Calculated properties

Q: What does DFT-r2SCAN give for Pr7CoNi28Ru6 [#174]?
A: The formation energy is -0.15 eV atom⁻¹.

Task: estimate the DFT-r2SCAN result for rutile-type TaO2.
Answer: bulk modulus B 274 GPa

Q: What does DFT-HSE06 give for YAuO2 [R-3m]?
A: The HSE06 minimum same-k energy spacing from the lowest conduction band to the next near the conduction band minimum (up to 5 eV) is 2.11 eV.

Task: estimate the r2SCAN+D4 result for VO(PO4) [P4/n].
Answer: atomic volume 11.1 Å3/atom
When VO(PO4) (Pnma) is measured, the volume is 11.87 Å³/atom (diffraction).